- ordered GaSe<sub>0.75</sub>S<sub>0.25</sub> (C2/m), Bi substitutional on S, substituted fraction x = 1/4: r²SCAN+D3(BJ) lattice constant a 33.41 Å, lattice constant b 3.745 Å, lattice constant c 6.420 Å, mean distance from the doped site to its 3 nearest neighbours 2.731 Å, change in volume per atom 3.108 %
- Ca<sub>2</sub>Al<sub>2</sub>O<sub>5</sub> (dicalcium aluminate) (Ima2), Gd substitutional on Ca, substituted fraction x = 1/8: HISS calculated widest gap near the Fermi level 4.705 eV, calculated gap between filled and empty levels 0.999 eV, net spin moment of the cell 6 μB, largest spin moment on one atom 6.831 μB
- Ca-La-Ag compound CaLa<sub>2</sub>Ag<sub>6</sub> (P6/mmm): r²SCAN+SOC density of states within about 0.2 eV of the Fermi level 0.717 states/eV per atom
- TlSbTe<sub>2</sub> (thallium antimony telluride) (C2/m): HSE06 volume 33.9 Å³ per atom [observed: TlSbTe2 (R-3m): volume 32.93 Å³/atom (diffraction)]
- chromium hafnium titanium nitride Cr<sub>3</sub>HfTi<sub>2</sub>N<sub>6</sub> (P3m1), Ni substitutional on Cr (site 1 of 3), substituted fraction x = 1/12: PET-OMat-S (machine-learned potential) substitution energy 1.78 eV
- mercury zinc selenide Hg<sub>2</sub>ZnSe<sub>3</sub> (P3m1), neutral Hg vacancy (site 1 of 2), 24-atom supercell, referenced to the pure elements: HSE06 (remark: doubtful: it includes the strain energy of another functional's geometry) formation energy 2.75 eV
- TaZrHfTiSe<sub>8</sub> (P2/m): r²SCAN+D3(BJ) volume 23.6 Å³ per atom
- Au-Ag-Ga compound Au<sub>12</sub>Ag<sub>3</sub>Ga (P4/mmm), neutral Au vacancy (site 5 of 5), 32 atoms/cell: PBEsol density of states within about 0.4 eV of the Fermi level 0.311 states/eV per atom
- W-Rh-Co compound WRh<sub>2</sub>Co (Ama2), (100) surface plane, 8.5 Å slab: BEEF-vdW density of states within about 0.2 eV of the Fermi level 0.836 states/eV per atom, spin polarisation near the Fermi level -26.48 %, largest spin moment on one atom 1.077 μB
- CuZnF5 (C2/c), neutral F vacancy (site 3 of 3), 28-atom cell, from the pure elements: r²SCAN (remark: not the ground state) formation energy 1.73 eV
- ordered Hf<sub>0.5</sub>Ti<sub>0.5</sub>Ag (P4mm): r²SCAN+D3(BJ)-ATM+SOC density of states within about 0.4 eV of the Fermi level 0.535 states/eV per atom
- skippenite (Bi<sub>2</sub>Se<sub>2</sub>Te) (R-3m): r²SCAN+D3(BJ) calculated widest gap near the Fermi level 1.009 eV, calculated gap between filled and empty levels 1.009 eV [observed: Bi2Se2Te (alloy, R-3m): band gap 0.25 eV (ARPES at 10-80 K)]
- Ba-Zn compound Ba<sub>2</sub>Zn (I4/mmm), (110) surface plane, 14.3 Å slab: HSE06 work function 2.49 eV
- InTi<sub>2</sub>N MAX phase, Er substitutional on Ti, substituted fraction x = 1/16: PBEsol density of states within about 0.4 eV of the Fermi level 0.672 states/eV per atom, spin polarisation near the Fermi level -23.11 %, net spin moment of the cell 2.304 μB, largest spin moment on one atom 2.515 μB
- V-Cr compound V<sub>5</sub>Cr<sub>4</sub> (I4/mmm), (110) surface plane, 12.3 Å slab: PBEsol surface energy 3.06 J/m²
- strontium titanium oxide Sr<sub>2</sub>Ti<sub>2</sub>O<sub>5</sub> (P4/mmm), neutral Ti vacancy, 36-atom supercell, referenced to the pure elements: WC (remark: doubtful: it includes the strain energy of another functional's geometry) formation energy 3.66 eV